Computed values

| Formula | Symmetry | System | Method | Remark | Result | observed |
|---|---|---|---|---|---|---|
| TaRhCoPt | Pmmm | -0.5% [001] uniaxial strain | PBEsol+SOC | - | net moment 0.17 μB/atom | - |
| HfAl2C2 | P3m1 | - | GGA-PBEsol | - | volume 13.1 Å³/atom | - |
| Pb2RuTaO6 | P4/mmm | - | r²SCAN | - | lattice constant a 4.022 Å; lattice constant c 8.021 Å; density 10.14 g/cm³; mean distance to the nearest neighbour 2.128 Å; shortest distance from Ru to its first shell of neighbours 2.011 Å; longest distance from Ru to its first shell of neighbours 2.049 Å | - |
| Fe2AlB2 | Cmmm | +1.2% [100] uniaxial strain | MS-PBEl | - | density of states within about 0.2 eV of the Fermi level 0.212 states/eV per atom; spin polarisation near the Fermi level 20.88 %; largest spin moment on one atom 1.495 μB; energy relative to the unstrained cell 1.508 meV/atom; uniaxial stress, positive in tension 4.498 GPa | unstrained Fe2AlB2 (orthorhombic Fe2AlB2 type, Cmmm): ordered moment = 1 μB (powder, for Fe, magnetometry) |
| TaMoNiGa5 | Pmm2 | - | GGA-PBEsol | - | volume 14.5 Å³/atom | - |
| FePt3Ni2 | P-1 | C2/m-type ordering | r2SCAN+rVV10 | - | net moment 0.97 μB/atom | - |
| Zr3GeO8 | I-42m | under +3.6% shear between [001] and [110] | GGA-PBEsol | - | energy relative to the unstrained cell 1.462 meV/atom; shear stress 1.208 GPa | - |
| CaHF | P-43m | - | GGA-PBEsol | - | median energy of the optical transitions 8.459 eV; energy relative to the F-43m order -6.704 meV/atom | - |
| Cr5Co | Cmmm | - | r²SCAN | doubtful; without LO-TO splitting | top optical phonon 299 cm-1 | - |
| UPt | Cmcm | - | GGA-PBEsol | doubtful: a label or description may not fit the structure that was computed | net moment 0.46 μB/atom | saturation moment per atom = 0.113 μB (CrB type) |
| MgBePbSiAs4 | C2 | - | HSE06 | - | calculated smallest direct gap 0.759 eV | - |
| Ti3TaCo4 | R-3m | - | PET-OMat-S (machine-learned potential) | - | volume 13.5 Å³/atom | - |
| PtFePdNi | P2/m | - | r²SCAN | - | lowest optical phonon at the zone centre (negative if imaginary) 73.31 cm⁻¹ | - |
| Pb2HfNbO6 | Fm-3m | - | SevenNet-l3i5 (machine-learned potential) | - | lowest optical phonon at the zone centre (negative if imaginary) -83.93 cm⁻¹ | - |
| ScSeO | P-1 | - | GGA-PBEsol | doubtful: the k-mesh, or the interpolation on it, may be too coarse | calculated band gap 0.00 eV | - |
| LaScH2I4 | C2/m | - | rVV10 | doubtful: the result may have an error that comes from the set-up or the analysis | hole mass (harmonic mean over directions) 2.154 m_e | - |